* MgNi3O4 (space group R-3m), at 1.5 GPa: DFT (PBE) calculated band gap 1.2 eV
* AsI3 (space group R-3), at 1 GPa: r2SCAN+D3(BJ) calculated band gap 2.1 eV [experiment: AsI3 (R-3) at ambient pressure: band gap = 2.54 eV (single crystal, linear extrapolation to 0 K)]
* ScGe2SbTe5 (space group P3m1): B3LYP calculated band gap 1.1 eV
* Ta2O5 (space group Cmmm), +1.6% uniaxial strain along [100]: DFT (PBEsol) calculated band gap 2.0 eV [experiment: unstrained Ta2O5 (phase not stated): band gap = 3.85 eV (crystalline)]
* PbTiO3 (space group Amm2): PBE0 calculated band gap 3.8 eV
* ordered Ga0.5Al0.5As (space group R3m), on the lattice of GaAlP2: HSE06@PBE calculated band gap 1.9 eV
* ordered Ge0.5Si0.5C (space group P-4m2), -2.25% biaxial strain in the (001) plane, other dimensions held: DFT (PBE) calculated band gap 1.3 eV
* AuAg7InSn (space group Pm), +1.6% uniaxial strain along [001]: optB88-vdW calculated band gap 0.0 eV
* Li4AgCl5 (space group Immm): DFT (PBE) calculated band gap 2.8 eV
* LiLa2ZnIn2 (space group P-6m2), on the lattice of LiGd2ZnIn2: DFT (PBE) calculated band gap 0.0 eV
* ZrWTe8 (space group P422), on the lattice of TiWTe8: DFT (PBEsol) calculated band gap 0.0 eV
* ZrCr2N3 (space group I4/mmm): DFT (PBE) (remark: not the ground state) calculated band gap 0.0 eV
* tetragonal SiS2, on the lattice of GeS2: r2SCAN meta-GGA calculated band gap 3.7 eV
* NbWAsP3 (space group Cm), +1.2% biaxial strain in the (001) plane: DFT (PBE) calculated band gap 0.0 eV
* Pb2FeTeO6 (space group Fm-3m): DFT (PBEsol) calculated band gap 0.0 eV
* Sr2H3I (space group P-3m1), +2% uniaxial strain along [1-100]: HSE06@PBE calculated band gap 3.0 eV
* AlAs (space group Pa-3): HSE06 hybrid DFT calculated band gap 0.9 eV [experiment: AlAs (zinc blende, F-43m): band gap = 2.15 eV (300 K, indirect)]
* Nb2CSi (space group Pmmn), at 12 GPa: SCAN calculated band gap 0.0 eV
* WS2 (space group P63/mmc), -1% biaxial strain in the (0001) plane: GW (G0W0 from LDA) calculated band gap 1.3 eV [experiment: unstrained WS2 (2H, P63/mmc): band gap = 1.35 eV]
* ordered CaSe0.5Te0.5 (space group R-3m): GLLB-SC calculated band gap 3.2 eV
* Mg3Hg4S2Se5 (space group R3m): DFT (PBE) calculated band gap 0.0 eV
* ordered GaP0.2As0.4Sb0.4 (space group R3m), at 3 GPa: DFT (PBEsol) calculated band gap 0.0 eV
* ordered Mg0.5Zn0.5O (space group P3m1), P3m1 order with 50% unlike pairs: DFT (PBEsol) calculated band gap 1.7 eV [experiment: Mg0.5Zn0.5O (alloy): band gap = 4.5 eV (film, metastable solid solution)]
* YPb2TaO6 (space group Amm2), +4.5% uniaxial strain along [010]: PBE0 calculated band gap 4.6 eV